Q: What does r²SCAN+D3(BJ) give for magnesium telluride (R-3m, #166) ((0001) plane strained biaxially by +0.5%)?
A: The calculated min. direct gap is 2.744 eV.
Experiment gives unstrained MgTe (F-43m) a band gap of 3.67 eV (2 K).

Task: estimate the HSEsol result for RhAl<sub>7</sub> intermetallic (P4/mmm, #123).
Answer: average DOS within approximately ±0.2 eV of the Fermi level 0.273 states/eV per atom

Q: What does SevenNet-0 (machine-learned potential) give for LiAgGeO<sub>3</sub> (P2<sub>1</sub>2<sub>1</sub>2<sub>1</sub>, #19)?
A: The enthalpy of formation is -1.4 eV/atom.

Task: estimate the DFT (PBEsol) result for MgZn3S3Se (R3m).
Answer: volume per atom 21 Å^3/atom